Calculations on MnP-type NiSi (#62) (+1.6% biaxial strain in the (001) plane) with LDA (remark: doubtful: the k-mesh, or the interpolation on it, may be too coarse) yield a density of states N(E) averaged over approximately EF ± 0.2 eV of 0.245 states/eV per atom.

Calculations on Ni2Cu3Al (#6) (+2.4% biaxial strain in the (001) plane, other dimensions held) with EAM (force field) yield a strain energy of 8.722 meV atom⁻¹ and a mean in-plane stress σ∥ (positive = tensile) of 4.493 GPa.

Calculations on TlScS2 (P63/mmc) (+2% biaxial strain in the (0001) plane, other dimensions held) with PBEsol yield a minimum optical phonon frequency ω_min at the Γ point (imaginary modes negative) of 32.56 cm^-1, an ε∞ (isotropic average) of 8.992 and a n∞ (orientational average) of 2.999.

Calculations on GeBiGaSe4 (#119) with PET-MAD-S 1.6 (machine-learned potential) (remark: without LO-TO splitting) yield a highest Γ-point phonon frequency of 228 cm^-1.

Measurements on YAlO3 (perovskite, Pnma) find a formation enthalpy of -1813.4 kJ/mol (298 K). Calculations on YAlO3 (#167) with LDA (remark: doubtful: it includes the strain energy of another functional's geometry) yield a formation energy of -3.70 eV/atom.

Calculations on Cs2TeCl3Br3 (#160) with PBEsol yield a formation energy of -1.34 eV/atom.

In the lab, unstrained LiNbO3 (R3c) shows a smallest direct gap of 4.12 eV (optical absorption). With RPBE, we obtain for ferroelectric LiNbO3 (+2.4% uniaxial strain along [0001]) a calculated Eg^dir of 3.570 eV.

Experiment gives unstrained YCo3 (R-3m) an ordered moment of 0.4 μB (single crystal, for Co, polarised neutron diffraction). With PBEsol, we obtain for YCo3 (#166) (-1.6% biaxial strain in the (0001) plane) a density of states N(E) averaged over approximately EF ± 0.4 eV of 1.337 states/eV per atom, a spin polarization near the Fermi level of -50.79 %, a highest spin moment of any atom of 1.331 Bohr magnetons and a mean in-plane stress σ∥ (positive = tensile) of -3.807 GPa.

Calculations on Ba2ZrSi2O8 (#100) (+1.5% biaxial strain in the (001) plane) with PBE yield an a-axis lattice constant of 8.974 Å, a cell parameter along the c axis of 5.180 Å, a ρ of 4.378 g cm⁻³, an avg. NN distance rNN of 1.843 Å, a shortest Si nearest-neighbour distance of 1.606 Å and a maximum distance from Si to its first-shell neighbors of 1.690 Å.

Calculations on Li2TaNbO6 (R-3) (-0.8% biaxial strain in the (0001) plane) with SevenNet-l3i5 (machine-learned potential) yield a volume per atom of 10.9 Å3/atom.

Calculations on CdZn4S5 (R3m) with PBEsol yield a formation energy of -0.76 eV/atom.

With PBEsol, we obtain for Ba3ZrTi2O9 (#25) (-0.8% uniaxial strain along [010]) a strain energy of 0.728 meV atom⁻¹ and a uniaxial stress (tension positive) of -2.024 GPa.

Calculations on Sr2PH (#156) with PBE yield a formation energy of -0.79 eV/atom.

Calculations on MgHgI4 (#115) with PBE+D3(BJ) yield a volume per atom of 39.9 Å3/atom.

Calculations on Pb2HfRuO6 (#87) (+2.4% biaxial strain in the (110) plane, other dimensions held) with PBEsol (remark: doubtful) yield a strain energy of 19.07 meV atom⁻¹.

With PBE, we obtain for GaBP2 (R3m) a volume per atom of 16.1 Å3/atom.

Calculations on W2MoIrO8 (#35) with r²SCAN yield a ρ of 9.731 g cm⁻³, an avg. NN distance rNN of 1.967 Å, an a-axis lattice constant of 6.851 Å, a lattice constant b of 6.905 Å and a cell parameter along the c axis of 5.655 Å.

Calculations on Ag2B (P42/mnm) with PET-MAD-S 1.6 (machine-learned potential) (remark: without LO-TO splitting) yield a highest Γ-point phonon frequency of 491 cm^-1.

With PBEsol, we obtain for La2RuGaO6 (P4/mmm) (at 3 GPa) a density of states N(E) averaged over approximately EF ± 0.2 eV of 0.344 states/eV per atom, a spin polarization near the Fermi level of -10.43 % and a highest spin moment of any atom of 0.265 Bohr magnetons.

With B3PW91, we obtain for InAlAsSb (#6) (+0.75% uniaxial strain along [100]) (remark: doubtful: the run may have ended in a false, metastable or unconverged electronic or spin state) a calculated E_gap of 0.25 eV.

With PW91, we obtain for Mo6SbTe8 (#148) a density of states N(E) averaged over approximately EF ± 0.4 eV of 0.443 states/eV per atom.

With PBEsol, we obtain for Co4HfZrSi4 (#65) an a-axis lattice constant of 5.228 Å, a lattice constant b of 9.552 Å, a cell parameter along the c axis of 5.228 Å, a ρ of 7.858 g cm⁻³, an avg. NN distance rNN of 2.346 Å and a shortest Hf nearest-neighbour distance of 2.861 Å.

With PBEsol, we obtain for Ta3SiC4 (#215) (+0.75% shear strain between [001] and [110]) a density of states N(E) averaged over approximately EF ± 0.2 eV of 0.544 states/eV per atom, a strain energy of 0.191 meV atom⁻¹ and a τ of 0.629 GPa.

Calculations on RbLaZr2O6 (#38) (+0.8% biaxial strain in the (001) plane) with PBE yield a maximum distance from Zr to its first-shell neighbors of 2.162 Å and an εzz (z normal to the (001) plane) of -0.562 %.